{"compound": "monoclinic AlCuTeS", "space_group": "Cc, #9", "method": "DD-RSH-CAM with spin-orbit coupling", "calculated E_gap [eV]": 2.9}
{"compound": "CrV2Te3", "space_group": "P6322", "method": "r²SCAN+rVV10", "calculated E_gap [eV]": 0.0}
{"compound": "monoclinic Sr3C4Te", "space_group": "C2/m, #12", "method": "DD-RSH-CAM with spin-orbit coupling", "calculated E_gap [eV]": 2.4}
{"compound": "tetragonal CdCuNaGeS4", "space_group": "I-4, #82", "method": "HSE06+D3", "calculated E_gap [eV]": 2.2}
{"compound": "rhombohedral Al2Bi2Ca3O3", "space_group": "R32, #155", "method": "DFT-HSE06", "calculated E_gap [eV]": 2.0}
{"compound": "monoclinic ReRbO3S", "space_group": "P21/c, #14", "method": "DFT-r2SCAN", "calculated E_gap [eV]": 3.1}
{"compound": "Cs3Al3Sb4", "space_group": "P21/c", "method": "an optimally tuned hybrid with spin-orbit coupling", "calculated E_gap [eV]": 1.8}
{"compound": "ZnTiO3", "space_group": "Imma", "method": "DFT-r2SCAN", "calculated E_gap [eV]": 2.8, "measured": "ZnTiO3 (R-3): band gap = 3.1 eV"}
{"compound": "trigonal Be4Mg3Te7", "space_group": "P3m1, #156", "method": "DFT-HSE06", "remark": "without spin-orbit coupling", "calculated E_gap [eV]": 0.2}
{"compound": "monoclinic Sn7Al5Ti18N9", "space_group": "Cm, #8", "method": "DFT-r2SCAN", "calculated E_gap [eV]": 0.0}
{"compound": "tetragonal KClF", "space_group": "I4/mmm, #139", "method": "DFT-r2SCAN", "calculated E_gap [eV]": 3.2}
{"compound": "orthorhombic ScAsS", "space_group": "Pnma, #62", "method": "DFT-HSE06", "calculated E_gap [eV]": 0.5}
{"compound": "trigonal V3Ca3SrBaO13", "space_group": "P-3, #147", "method": "r²SCAN+U", "calculated E_gap [eV]": 2.1}
{"compound": "Cu11MgHg6Sn5BTe24", "space_group": "P1", "method": "HSEsol", "calculated E_gap [eV]": 0.5}
{"compound": "monoclinic NbFeYCaO6", "space_group": "P21, #4", "method": "DFT-HSE06", "calculated E_gap [eV]": 2.5}
{"compound": "hexagonal RuOF2", "space_group": "P6/mmm, #191", "method": "DFT-HSE06", "calculated E_gap [eV]": 2.3}
{"compound": "tetragonal CuRbO", "space_group": "I4/mmm, #139", "method": "HSE06 with spin-orbit coupling", "calculated E_gap [eV]": 2.7}
{"compound": "rhombohedral Al7Zn7AgGeP8S8", "space_group": "R3m, #160", "method": "DD-r²SCANH with spin-orbit coupling", "calculated E_gap [eV]": 1.9}
{"compound": "anti-K2NiF4-type Ca4As2O", "method": "DFT-HSE06", "calculated E_gap [eV]": 1.9}
{"compound": "triclinic SnPb7Cs8O12", "space_group": "P1, #1", "method": "DFT-HSE06", "calculated E_gap [eV]": 2.8}
{"compound": "AgBiO3", "space_group": "Pnn2", "method": "DFT-HSE06", "calculated E_gap [eV]": 0.6, "measured": "AgBiO3 (R-3): optical gap = 0.8 eV (diffuse reflectance)"}
{"compound": "orthorhombic BeGeN2", "space_group": "Pbam, #55", "method": "DFT-r2SCAN", "calculated E_gap [eV]": 3.9, "measured": "BeGeN2 (Pmc21): band gap = 4.9 eV (powder, diffuse reflectance)"}
{"compound": "cubic Y4C3", "space_group": "I-43d, #220", "method": "DFT-HSE06", "calculated E_gap [eV]": 1.1}
{"compound": "orthorhombic ZnCaSiO4", "space_group": "Pnma, #62", "method": "HSEsol", "calculated E_gap [eV]": 5.1}